Calculated properties

We ran r2SCAN on a sheet of Zr3SnS8 and found that its computed Eg is 0.45 eV. We ran GFN1-xTB (tight binding) on zinc-blende Sn₀.₅Ge₀.₅ and found that its atomic volume is 28.3 Å3/atom. When vacancy-ordered double perovskite rubidium hexachlorostannate (space group Fm-3m) is calculated with PBEsol (remark: without LO-TO splitting), the highest-frequency Γ mode without LO–TO splitting is 299 cm⁻¹. Experimentally, it has a highest zone-centre phonon of 318.2 cm⁻¹ (single crystal, 295 K, Raman). We ran AM05 on VSnO₄ (space group Cmmm) (under 3 GPa) and found that its near-Fermi-level density of states (DOS, window half-width ≈ 0.2 eV) is 0.372 states/eV per atom, its spin polarisation near the Fermi level is 99.84 % and its largest single-site spin moment (m_max) is 0.979 μ_B. When InGaAlN₃ (space group P3m1) ((0001) in-plane biaxial strain of +0.75%) is calculated with PBE, the E_strain is 1.228 meV atom⁻¹ and the avg. in-plane stress (+ = tension) is 2.379 GPa. When PbTiO₂Te (space group P4mm) is calculated with HSE06, the computed Eg^dir is 1.010 eV. When Ni₂AgSn (space group Fm-3m) is calculated with PBE (remark: without LO-TO splitting), the highest-frequency Γ mode without LO–TO splitting is 194 cm⁻¹. We ran MACE-MPA-0 (machine-learned potential) on CrNbO4 (space group Cmmm) and found that its bulk modulus B is 210 GPa. In experiments on CrNbO4 (alloy, P42/mnm), the bulk modulus is 180 GPa.